Simulation summary

Q: What does GGA-PBEsol give for Sr2CoZnO2Se2 [P3m1] (-0.5% uniaxial strain along [11-20]) (remark: not the ground state; doubtful: the k-mesh, or the interpolation on it, may be too coarse)?
A: The largest atomic spin magnetic moment is 2.108 μB.

Q: What does r²SCAN give for rhombohedral Ag4Ru [R-3m, No. 166] (lattice parameters set to RuPt4 values) (remark: doubtful)?
A: The largest atomic spin magnetic moment is 1.252 μB.

Q: What does r²SCAN give for rhombohedral Br6Cu2Ru [R-3, No. 148]?
A: The largest atomic spin magnetic moment is 0.676 μB.

Task: estimate the BEEF-vdW result for orthorhombic Al3Cl4O4V [Fmm2, No. 42].
Answer: largest atomic spin magnetic moment 1.843 μB

Q: What does GGA-PBEsol give for GdScO3 [Pnma] (-2% uniaxial strain along [001])?
A: The largest atomic spin magnetic moment is 6.846 μB, the ΔE vs. the undeformed cell is 3.274 meV per atom and the σ_uniaxial (tensile > 0) is -4.168 GPa.

Task: estimate the rVV10 result for AuO2F6 [P-1].
Answer: largest atomic spin magnetic moment 0.325 μB

Q: What does r²SCAN+rVV10 give for Fe2AlGa3 [C2]?
A: The largest atomic spin magnetic moment is 2.008 μB.

Task: estimate the optB88-vdW result for rhombohedral Ba2LaO6Ru [R-3, No. 148] ([11-20] axis strained uniaxially by -1%) (remark: not the ground state).
Answer: largest atomic spin magnetic moment 1.960 μB
In experiments on unstrained Ba2LaO6Ru (P-1), the ordered moment is 1.96 μB (powder, for Ru, neutron diffraction).